Simulation summary

Formula, Symmetry, Case, Functional, Remark, Result, measured
rhombohedral potassium cadmium arsenide K4CdAs2, R-3m, -, HSE06, -, theoretical band gap 1.30 eV, -
cubic CH4 (methane), I-43m, external pressure of 2 GPa, rVV10, without LO-TO splitting, highest zone-center phonon 3094 cm-1, -
hexagonal barium calcium arsenide BaCaAs2, P-6m2, uniaxial strain ε = -1% along [1-100], r2SCAN, -, lowest optical phonon at the zone centre (negative if imaginary) 99.63 cm⁻¹, -
tetragonal SrMgAu2Sn intermetallic, I-4m2, -, WC, -, density of states within about 0.2 eV of the Fermi level 0.533 states/eV per atom, -
orthorhombic barium zinc oxide Ba3Zn2O5, Immm, -, r2SCAN+rVV10, doubtful, electron effective mass 0.66 m_e, -
monoclinic Mg5S3Se2, Cm, -, BLYP, -, electron effective mass 0.23 m_e, -
trigonal TiMo3S4Te4, P3m1, uniaxial strain ε = +1% along [11-20], r2SCAN+D3(BJ), -, theoretical band gap 0.00 eV, -
monoclinic BeAlSiPN2, Cc, -, PET-OMat-S+D3(BJ) (machine-learned potential), -, shear modulus (Hill average) 101.4 GPa; Young's modulus (Hill average) 251.6 GPa; highest zone-centre vibration of the computed cell 759.8 cm⁻¹; energy of mixing from BeAlSiN3 and BeAlSiP3 in the Cc structure 182.6 meV/atom; Poisson's ratio (Hill average) 0.241; longitudinal speed of sound in a polycrystal 9.899 km/s, -
D03 Fe3Ga, -, +6.75% [001]/[110] shear strain, LDA, -, density of states within about 0.2 eV of the Fermi level 0.970 states/eV per atom; mean Fermi velocity 2.211 10⁵ m/s; spin polarisation near the Fermi level -42.75 %; largest spin moment on one atom 2.400 μB, "unstrained Fe3Ga (Fm-3m): ordered moment = 1.5 μB (for Fe, 298 K, site A)"
hexagonal NaBC, P63/mmc, +1.5% (0001) biaxial strain, PET-OMat-S (machine-learned potential), -, "energy relative to the unstrained cell 7.038 meV/atom; mean in-plane stress, positive in tension 7.569 GPa", -
orthorhombic sodium lithium thallium iodide Na2LiTlI4, Cmmm, -, LDA, -, volume 31.0 Å³/atom, -
tetragonal KLiAgVTe4, I-4, -, PBEsol, -, lowest optical phonon at the zone centre (negative if imaginary) 22.92 cm⁻¹, -
rock-salt tin(II) telluride, Fm-3m, -1% (111) biaxial strain, PET-OMat-S (machine-learned potential), -, volume 32.6 Å³/atom, unstrained SnTe (Fm-3m): volume = 31.45 Å³/atom (diffraction)
orthorhombic cesium titanium selenide Cs2TiSe3, Cmcm, -, DD-r2SCANH, -, theoretical band gap 2.48 eV, -
Hg2Zn2STe3, Pm, -, r2SCAN, without LO-TO splitting, highest zone-center phonon 236 cm-1, -
rhombohedral Zn5STe4, R3m, -, r2SCAN+D4, -, hole mass (harmonic mean over directions) 0.256 m_e, -
rhombohedral In2Al5P3As4, R3m, -, LDA, -, volume 22.7 Å³/atom, -
rhombohedral Ca2CdSeO6, R3, in the unit cell of Ca2CdTeO6, B3LYP, -, theoretical smallest direct gap 3.030 eV, -
rhombohedral sodium lithium antimonide NaLi2Sb, R3m, -, PBEsol, -, lowest optical phonon at the zone centre (negative if imaginary) 101.7 cm⁻¹; lattice thermal conductivity along the c axis at 300 K 1.212 W/(m K), -
monoclinic Ga3AlN2P2, Cm, uniaxial strain ε = +0.75% along [010], PBEsol, -, theoretical smallest direct gap 0.276 eV, -
rhombohedral MgYScHfO6, R3, -, r2SCAN, -, highest zone-centre vibration of the computed cell 674.4 cm⁻¹; energy of mixing from MgY2HfO6 and MgSc2HfO6 in the R3 structure 16.30 meV/atom, -
tetragonal potassium magnesium titanium telluride K2MgTiTe4, I-42m, -, vdW-DF2, -, formation energy -0.99 eV/atom, -
V5RuGe2, P-4m2, -, WC, -, density of states within about 0.2 eV of the Fermi level 0.539 states/eV per atom, -
CuHgInTe3, Cm, -, PET-OMAD-S (machine-learned potential), -, bulk modulus 45 GPa, -